DFT results

rhombohedral antimony(III) azide (R3̄), (112̄3) slab / r²SCAN+rVV10 / specific surface energy: 0.22 J m-2
hexagonal ordered ZrSb₀.₅P₀.₅ (P6₃/mmc), (112̄0) slab, slab: large / RPBE / RPBE-calculated adsorption energy E_ads for OH: -1.943 eV
tetragonal Ag1 Se2 Tb1 (I4₁md), neutral v_Se / HSE06 (remark: 4f moments left out) / vacancy-induced change in total magnetic moment: 0.00 Bohr magnetons
monoclinic N6 Sr5 Ti2 (C2/c) / HSE06 / calculated bandgap energy: 2.58 eV
MAX-phase Hf₂AlC / PBEsol / ρ: 10.10 g/cc / ΔE vs. competing phases: 7 meV/atom / DOS at the Fermi level: 0.27 per eV per atom; vs experiment: density = 9.94 g/cm³ (theoretical density from lattice parameters)
alpha-lead(II) orthovanadate (C2) / r²SCAN / shear modulus G: 22 GPa / E-modulus: 56 GPa
tetragonal Pd3 Pt4 Ta1 (I4/mmm), (001) slab / RPA, on RPBE's structures / RPA adsorption energy of H: -0.42 eV / adsorption energy of CO in the random phase approximation: -1.42 eV / RPA adsorption energy of H relative to that of CO: 1.00 eV
monoclinic Ga1 Ge2 Na1 O6 (C2/c) / r²SCAN+rVV10 / volume per atom: 11.2 Å³/atom; vs experiment: volume = 11.46 Å³/atom (293 K, diffraction)
orthorhombic Ca1 Nb2 O4 (Pbcm) / a hybrid's calculation of manganese's light (HSE06 ΔSCF on r²SCAN+U's structure, scaled to measurement) / photon energy of Mn(II) emission: 1.872 eV
cubic Ni7 Ru1 (Fm3̄m) / r²SCAN / ΔE_f: 0.07 eV per atom
rhombohedral Hg1 S1 Se1 Zn1 (R3m) / r²SCAN+rVV10 / ΔE_f: -0.53 eV per atom
hexagonal Cs1 Nd1 S2 (P6₃/mmc), (0001) slab / r²SCAN+rVV10 (remark: may be polar) / specific surface energy: 1.29 J m-2
rhombohedral B2 Ni1 O6 Zr1 (R3̄) / r²SCAN+U / magnetization M: 0.00 μB/atom
BaMn2P2 (I4/mmm), (001) surface / r²SCAN / specific surface energy: 0.70 J m-2
rhombohedral Ag2 Cd1 In2 Sn1 (R3m) / r²SCAN+rVV10 / K_0: 63 GPa
tetragonal Bi1 Ga2 Sb1 (I4̄2d) / PBEsol / shear modulus G: 26 GPa / E-modulus: 65 GPa